Computed values

Task: estimate the DFT-PBEsol result for a (0001) film of Sb (about 15 Å thick, with Bi for the outermost Sb).
Answer: avg. NN distance r_NN 2.945 Å, out-of-plane distance between the outermost atoms 12.79 Å and nearest-neighbor distance between a substituted site and the rest of the film 2.970 Å

Task: estimate the r²SCAN+rVV10 result for a sheet of TiOBr (Pmmn) (1 layer).
Answer: computed E_gap 0.0 eV
In experiments on bulk TiOBr (Pmmn), the band gap is 2.0 eV (single crystal, transmittance edge).